Simulation summary

1. InGaF6 (indium gallium fluoride) in R-3: DFT-HSE06 HSE06 conduction-band complexity factor 1, effective mass m* of electrons along the axis of smallest mass from the HSE06 hybrid functional 0.48 m0, effective mass m* of electrons along the axis of largest mass from the HSE06 hybrid functional 0.53 m0, assured electron complexity factor (HSE06) 1, assured conduction-band density of states effective mass at the HSE06 level 0.51 m0
2. SrBeSbF in P4/nmm: DFT-r2SCAN V/N 20.1 Å3/atom
3. PF3 in P6_3mc: HSE06+D3 enthalpy of formation -2.42 eV per atom
4. ReTeSe in F-43m: HSE06 with spin-orbit coupling theoretical bandgap energy 0.40 eV
5. orthorhombic CaVO3 in Pnma, double counting: following, bands: r2scan, kelvin: 600: r2SCAN+DMFT at 600 K, paramagnetic, with an assumed rate for phonons (remark: with mostly assumed scattering) ρ_DMFT(600 K) 78 uOhm cm
6. Zr-Ti-Tc compound Zr5Ti3Tc in R3: DFT-r2SCAN theoretical bandgap energy 0.00 eV
7. Al2Rh4O9 (aluminum rhodium oxide) in P321, temperature: 300: DFT-r2SCAN max. principal κ_L (300 K, BTE, r2SCAN) 20.21 W/mK, isotopically pure average lattice thermal conductivity at 300 K (r2SCAN, BTE) 19.45 W/mK, τ_4ph⁻¹/τ_tot⁻¹ for heat-carrying modes (r2SCAN-BTE, T = 300 K) 1.7 %, MFP below which phonons contribute 50% of κ_lat at 300 K (r²SCAN, BTE) 110.0 nm, r2SCAN-BTE κ_l ∥ a at 300 K 20.21 W/mK, b-axis lattice thermal conductivity at 300 K from the Boltzmann transport equation with r2SCAN 20.21 W/mK
8. MgSi9C9 in P3m1: DFT-PBEsol tensile modulus 397 GPa
9. BaWO4-II: r2SCAN+U bulk modulus K 65 GPa; vs experimental value: BaWO4 (scheelite, I41/a): bulk modulus = 52 GPa (300 K, powder x-ray diffraction under pressure)
10. Bi3Co2NbO9 (bismuth cobalt niobium oxide) in P2_1/c: r2SCAN+U theoretical E_g (direct) 2.52 eV
11. Fe-Zn compound FeZn3 in R-3m: DFT-r2SCAN minimum plasma frequency over all directions 2.18 eV, maximum directional plasma frequency ω_p,max 2.79 eV, a-axis plasma frequency 2.79 eV, plasma frequency along the b axis 2.79 eV, Drude plasma frequency for E ∥ c 2.18 eV, rms Fermi velocity 3.34 10⁵ m/s
12. Ti3Nb2C3N2 in P-3m1: DFT-r2SCAN theoretical bandgap energy 0.00 eV
13. Ba2YNbO6 (barium yttrium niobium oxide) in I4/m: DFT-r2SCAN V/N 15.1 Å3/atom; vs experimental value: Ba2YNbO6 (Fm-3m): volume = 14.99 Å³/atom (diffraction)
14. KMgBr3 (potassium magnesium bromide) in Pnma: r2SCAN+rVV10 G 14 GPa, tensile modulus 37 GPa
15. Ce2CdN2Se2 in P4_2/nmc: AMSET without the carriers' screening of phonons (r2SCAN's bands fitted to HSE06's, with spin-orbit coupling) μ_e (AMSET, 600 K) 0.0 cm² V⁻¹ s⁻¹, peak n-type thermoelectric power factor S²σ at 600 K from AMSET 1.3 μW/(cm K²), S (AMSET, n_e = 10¹⁹ cm⁻³, T = 600 K) -666 μV/K, maximum n-type thermoelectric figure of merit at 600 K for an assumed κ_L 0.08, electron mobility μ_e at 600 K along the second-highest-mobility axis (AMSET) 0.0 cm² V⁻¹ s⁻¹, electron POP scattering rate at 600 K (undoped crystal) 362.9 per ps
16. PbSe3 in P-421m: DFT-HSE06 theoretical bandgap energy 0.59 eV